Computed values

Task: estimate the DFT (LDA) result for Cu$_2$GeO$_4$ (space group #70).
Answer: largest spin moment on one atom 0.000 μB
As measured, Cu2GeO4 (I41/amd) has an ordered moment of 0.89 μB (for Cu, 2 K, neutron powder diffraction).

Task: estimate the DFT (LDA) result for CVZr$_2$ (space group #187) (on the lattice of Zr2TiC).
Answer: density of states within about 0.2 eV of the Fermi level 1.288 states/eV per atom

Task: estimate the r2SCAN+D3(BJ) result for Br$_4$Hf (space group #13).
Answer: formation energy -1.81 eV per atom
Measurements on Br4Hf (cubic, Pa-3) find a formation enthalpy of -766.1 kJ/mol (298 K).

Q: What does PET-OMAD-S (machine-learned potential) give for CdHg$_3$STe$_3$ (space group #38) (-0.8% biaxial strain in the (001) plane)?
A: The energy relative to the unstrained cell is 0.412 meV/atom and the mean in-plane stress, positive in tension is -0.263 GPa.

Task: estimate the DFT-r2SCAN result for 2H-ScCuO2 (space group P63/mmc) (+2% uniaxial strain along [0001], other dimensions held).
Answer: static dielectric constant 13.0

Q: What does HSE06+D3 give for B$_2$BrI$_5$ (space group #6) (remark: without LO-TO splitting)?
A: The highest zone-center phonon frequency is 774 cm⁻¹.

Q: What does HISS give for H$_6$Mg$_2$Sr (space group #162) (-2.25% biaxial strain in the (11-20) plane, other dimensions held)?
A: The lowest optical phonon at the zone centre (negative if imaginary) is 89.64 cm⁻¹.

Task: estimate the BLYP result for Al$_5$As$_4$Sb (space group #82) (+0.8% uniaxial strain along [001]).
Answer: theoretical band gap 1.63 eV

Q: What does DFT-PBEsol give for AlW$_3$ (space group #223) (remark: without LO-TO splitting)?
A: The highest zone-center phonon frequency is 352 cm⁻¹.

Q: What does DFT-r2SCAN give for Cu$_5$Pd$_3$ (space group #65) (remark: doubtful)?
A: The density of states within about 0.2 eV of the Fermi level is 0.388 states/eV per atom.

Q: What does HSE06+D3(BJ) give for Sb4Te3 (space group R-3m) (at 1.5 GPa)?
A: The volume is 29.0 Å³ per atom.

Q: What does PET-OMat-S (machine-learned potential) give for Al$_3$VZr$_2$ (space group #166) (+1.2% uniaxial strain along [0001])?
A: The energy relative to the unstrained cell is 1.096 meV/atom and the uniaxial stress, positive in tension is 1.721 GPa.

Task: estimate the vdW-DF2 result for NbNiP$_2$ (space group #194).
Answer: volume 15.4 Å³ per atom
When NbNiP2 (Pnma) is measured, the volume is 13.78 Å³/atom (diffraction).

Task: estimate the DFT-PBEsol result for MgO$_3$V (space group #63) (-3% uniaxial strain along [001]).
Answer: volume 13.6 Å³ per atom
In experiments on unstrained MgO3V (Cmmm), the volume is 13.88 Å³/atom (diffraction).

Task: estimate the HISS result for NiSi2 (space group Fm-3m) (-2.25% biaxial strain in the (110) plane) (remark: without LO-TO splitting).
Answer: highest zone-center phonon frequency 388 cm⁻¹

Task: estimate the DFT-HSE06 result for Al$_6$CuZn$_2$ (space group #189).
Answer: formation energy 0.01 eV per atom

Q: What does SevenNet-l3i5 (machine-learned potential) give for AsIn$_5$NP$_3$ (space group #44) (-2% uniaxial strain along [100]) (remark: without LO-TO splitting)?
A: The highest zone-center phonon frequency is 394 cm⁻¹.

Task: estimate the DFT-PBEsol result for GaIrMn (space group #107) (remark: not the ground state).
Answer: elastic constant C12 110.7 GPa, elastic constant C13 175.4 GPa, elastic constant C33 282.8 GPa, elastic constant C44 95.63 GPa, largest spin moment on one atom 1.346 μB and Poisson's ratio (Hill average) 0.304

Task: estimate the PET-OMAD-S (machine-learned potential) result for AlHfS (space group #129) (remark: without LO-TO splitting).
Answer: highest zone-center phonon frequency 445 cm⁻¹

Task: estimate the DFT-r2SCAN result for Nb$_6$TaZn (space group #200).
Answer: density of states within about 0.2 eV of the Fermi level 1.081 states/eV per atom

Q: What does LDA (VWN) give for CuAu-ordered AlGaN$_2$ (remark: doubtful: it includes the strain energy of another functional's geometry)?
A: The energy of mixing from AlN and GaN in the F-43m structure is 0.368 meV/atom.

Task: estimate the mTASK result for Ba$_2$O$_3$Zn (space group #62).
Answer: theoretical band gap 4.34 eV

Task: estimate the PET-MAD-S 1.6 (machine-learned potential) result for Mo$_2$NbSb (space group #131).
Answer: lowest optical phonon at the zone centre (negative if imaginary) 102.7 cm⁻¹

Task: estimate the SOGGA result for Pb2Sb2O7 (space group C2/m).
Answer: bulk modulus 83 GPa